{"formula": "CsCl-type LaAg", "sg": "Pm-3m", "xc": "DFT (r2SCAN)", "calculated density [g cm⁻³]": 7.381, "⟨dNN⟩ [Å]": 3.304, "lattice constant a [Å]": 3.815, "Ag-site bond length averaged over the 8 nearest neighbours [Å]": 3.304, "lab value": "a = 3.815 Å (295 K)"}
{"formula": "V3P2Se3", "sg": "P-62m, hexagonal", "xc": "DFT-PBEsol", "magnetization M [Bohr magnetons per atom]": 0.27}
{"formula": "CTe3O", "sg": "Cm", "xc": "DFT-PBE", "DOS within ~0.2 eV of EF [states/eV per atom]": 0.313}
{"formula": "MgO2", "sg": "R-3m, rhombohedral", "case": "+3.6% shear strain between [1-100] and [0001]", "xc": "DFT-PBE", "⟨dNN⟩ [Å]": 1.689, "smallest first-neighbour distance of oxygen [Å]": 1.487, "d_max from O to its first coordination shell [Å]": 1.487}
{"formula": "PbSi5N8", "sg": "R-3m, rhombohedral", "xc": "MACE-MPA-0 (machine-learned potential)", "lowest Γ-point phonon frequency excluding acoustic modes (imaginary reported as negative) [cm-1]": 134.1}
{"formula": "CoCuAl3", "sg": "I4mm", "case": "+2% biaxial strain in the (001) plane, other dimensions held", "xc": "DFT-PBE", "DOS within ~0.2 eV of EF [states/eV per atom]": 0.401, "energy relative to the unstrained structure [meV per atom]": 9.038, "average in-plane normal stress (+ tensile, − compressive) [GPa]": 5.163}
{"formula": "orthorhombic GeS", "sg": "Pnma, orthorhombic", "xc": "GW (G0W0 from PBE)", "calculated bandgap [eV]": 1.70, "lab value": "band gap = 1.8 eV (300 K)"}
{"formula": "AlB7N8", "sg": "Cm, monoclinic", "case": "+3% biaxial strain in the (001) plane", "xc": "PBE0@PBE", "calculated bandgap [eV]": 5.75}
{"formula": "Ti4VN5", "sg": "Immm, orthorhombic", "xc": "rSCAN", "DOS within ~0.2 eV of EF [states/eV per atom]": 0.497}
{"formula": "Sc2AsPO8", "sg": "I-4m2", "case": "-1.5% biaxial strain in the (001) plane", "xc": "PET-OMat-S (machine-learned potential)", "volume [Å3/atom]": 11.2}
{"formula": "GeSSe", "case": "atomically thin sheet, -1.6% biaxial strain in its plane", "xc": "PET-OMat-S (machine-learned potential)", "energy relative to the unstrained structure [meV per atom]": 5.352, "mean in-plane stress (σxx + σyy)/2 (negative in compression) [N/m]": -1.541}
{"formula": "Mo2GaC MAX phase", "sg": "P63/mmc, hexagonal", "case": "-0.8% uniaxial strain along [1-100]", "xc": "PET-OMat-S (machine-learned potential)", "volume [Å3/atom]": 13.4}